Simulation summary

crystal	space group	system	functional	remark	result	lab value
strontium hexafluoroplumbate	R-3m, no. 166	-	HSE06+BSE	-	lowest direct exciton binding energy 1.826 eV; excitation energy of the lowest-lying bright excitonic state 4.027 eV; refractive index at 589 nm including excitonic effects 1.674	-
In2AlGaB2As6	P1	-	SCAN+rVV10	-	calculated band gap 0.53 eV	-
In2AsSb	I-42d, no. 122	-	HSE06 hybrid DFT	-	formation enthalpy -0.28 eV/atom	-
CdMg4S4Se	I-4m2, no. 119	(110) in-plane biaxial strain of -1.5%	DFT (PBEsol)	-	static k value 7.3	-
Cs2MgGeCl6	Fm-3m, no. 225	-	r2SCAN meta-GGA	-	harmonic mean of the directional hole effective masses 1.385 m0	-
TaNb5C3	Cm, no. 8	-	HISS	-	DOS within ~0.4 eV of E_F 0.305 states/eV per atom; enthalpy of mixing ΔH_mix from the P-31m end members Nb2C and Ta2C -1.964 meV/atom	-
ScInOSe2	P4/nmm, no. 129	-	SevenNet-l3i5 (machine-learned potential)	without LO-TO splitting	ω_max(Γ) 517 cm^-1	-
HfZrCS	R3m, no. 160	-	SevenNet-0 (machine-learned potential)	-	VRH shear modulus G 72.28 GPa; VRH Young's modulus 188.7 GPa; single-crystal elastic constant C11 246.1 GPa; single-crystal elastic constant C12 96.73 GPa; single-crystal elastic constant C13 117.3 GPa; single-crystal elastic constant C33 315.3 GPa	-
LiZn2GaMg	I-4m2, no. 119	-	HISS	-	calculated band gap 0.00 eV	-
HfTi2SiC4	P3m1, no. 156	(0001) in-plane biaxial strain of +0.8%	TM	-	mean atomic volume 13.0 Å3/atom	-
LaAgO	P4/nmm, no. 129	-	DFT-LDA	-	wavenumber of the lowest-lying optical phonon at the Brillouin zone centre (negative if imaginary) 44.38 cm^-1	-
CsRb2TlCl4	P2/m, no. 10	-	DFT (PBEsol)	without LO-TO splitting	ω_max(Γ) 150 cm^-1	-
K2GeSnBi2	P3m1	-	PET-MAD-S 1.6 (machine-learned potential)	-	single-crystal elastic constant C44 13.74 GPa; Poisson's ratio (Voigt–Reuss–Hill average) 0.241; longitudinal wave speed c_L in a polycrystal 2.763 km/s; polycrystalline shear wave velocity 1.613 km/s; elastic-constant Debye temperature T_D 160.9 K	-
Cs2Li4PSb	Pmm2, no. 25	-	MACE-MPA-0 (machine-learned potential)	without LO-TO splitting	ω_max(Γ) 415 cm^-1	-
silver gallium telluride	I-42d, no. 122	-	HSE06 hybrid DFT	-	mean atomic volume 30.8 Å3/atom	volume 29.51 Å³/atom (diffraction)
Pb4Cd2Se3Te3	Cm, no. 8	-	HSE06 hybrid DFT	-	calculated minimum direct band gap 1.222 eV; harmonic mean of the directional hole effective masses 0.203 m0	-
Ag2WTe4	I-42m, no. 121	-	rev-vdW-DF2	-	formation enthalpy 0.10 eV/atom	-
SnSbAs2	Cm, no. 8	-	HISS	-	calculated band gap 0.00 eV	-
In2Ga2AlAs5	R3m, no. 160	-	PET-MAD-S 1.6 (machine-learned potential)	-	wavenumber of the lowest-lying optical phonon at the Brillouin zone centre (negative if imaginary) 35.43 cm^-1	-
La6LuScO2	Fm-3m, no. 225	(001) in-plane biaxial strain of +1%	HSE06 hybrid DFT	-	calculated band gap 0.00 eV	-
LuMoO4F	P-1, no. 2	-	optB88-vdW	-	mean atomic volume 15.6 Å3/atom	-
Te2P2S	R-3m, no. 166	-	rVV10	-	bulk modulus 40 GPa	-
CdMgSSe	Cm, no. 8	-	r²SCAN+D3(BJ)-ATM	-	effective mass of electrons 0.20 m0	-
Sc2Se	P4/nmm, no. 129	-	MACE-MPA-0 (machine-learned potential)	without LO-TO splitting	ω_max(Γ) 219 cm^-1	-